Calculated properties

Q: What does PBE give for Mn2AuZn (P4/mmm) (remark: not the ground state)?
A: The volume per atom is 15 Å^3/atom.

Task: estimate the PBEsol result for wurtzite BP (#186).
Answer: volume per atom 12 Å^3/atom
When BP (F-43m) is measured, the volume is 11.77 Å³/atom (diffraction).

Q: What does PET-OMat-S (machine-learned potential) give for Cu₂ZnSnSe₄ (#121)?
A: The volume per atom is 24 Å^3/atom.
When it is measured, the volume is 22.93 Å³/atom (diffraction).

Q: What does r²SCAN give for TiHfCN (#123) ((100) in-plane biaxial strain of -1.6%)?
A: The volume per atom is 11 Å^3/atom.

Task: estimate the PBE result for InGa₄AsSb₄ (#160) ((112̄0) in-plane biaxial strain of +1%).
Answer: volume per atom 30 Å^3/atom

Task: estimate the PBEsol result for WNb₅ (#10).
Answer: volume per atom 17 Å^3/atom

Task: estimate the PET-OMAD-S (machine-learned potential) result for K3Sb (P63/mmc) (at 4.5 GPa).
Answer: volume per atom 33 Å^3/atom
In the lab, K3Sb (P63/mmc) at ambient pressure shows a volume of 42.02 Å³/atom (diffraction).

Q: What does PBE give for Zr4CoAu (I422)?
A: The volume per atom is 20 Å^3/atom.

Task: estimate the PBEsol result for CsMoH₃ (#221) (remark: doubtful).
Answer: volume per atom 14 Å^3/atom

Q: What does PET-OMat-S (machine-learned potential) give for Sc₂Ru₃Pd₃C₂ (#115)?
A: The volume per atom is 14 Å^3/atom.

Task: estimate the PBEsol result for Cs₂PdBr₄ (#123).
Answer: volume per atom 41 Å^3/atom

Q: What does r²SCAN give for MoSi (#65)?
A: The volume per atom is 14 Å^3/atom.

Q: What does GFN1-xTB (tight binding) give for In₃BP₄ (#215) (at p = 0.5 GPa)?
A: The volume per atom is 22 Å^3/atom.

Task: estimate the Stillinger-Weber (force field) result for CdHgSSe (P3m1) (-1% biaxial strain in the (0001) plane).
Answer: volume per atom 26 Å^3/atom

Task: estimate the SevenNet-0 (machine-learned potential) result for ZnSiSb₂ (#156) (+1.2% [0001] uniaxial strain).
Answer: volume per atom 29 Å^3/atom

Q: What does PBEsol give for In₃Ga₃Sb₂As₄ (#6)?
A: The volume per atom is 27 Å^3/atom.

Q: What does SevenNet-l3i5 (machine-learned potential) give for Ba₂TiRuO₆ (#225)?
A: The volume per atom is 13 Å^3/atom.

Task: estimate the r²SCAN result for InPbSi (#194) (at p = 1 GPa).
Answer: volume per atom 24 Å^3/atom

Q: What does revTPSS give for PbCdSSe (R3m)?
A: The volume per atom is 24 Å^3/atom.

Q: What does MACE-MPA-0 (machine-learned potential) give for InAl₂F₉ (#123) (at p = 1.5 GPa)?
A: The volume per atom is 14 Å^3/atom.

Task: estimate the SevenNet-0 (machine-learned potential) result for Pb₂ZrTiO₆ (#123).
Answer: volume per atom 14 Å^3/atom

Task: estimate the LDA result for Ta₃NbS₁₀ (#6).
Answer: volume per atom 23 Å^3/atom

Q: What does SevenNet-l3i5 (machine-learned potential) give for ZnCdW₂O₈ (#3) (-0.8% [100] uniaxial strain)?
A: The volume per atom is 12 Å^3/atom.

Task: estimate the r²SCAN result for Ta₃VSe₁₀ (#38).
Answer: volume per atom 32 Å^3/atom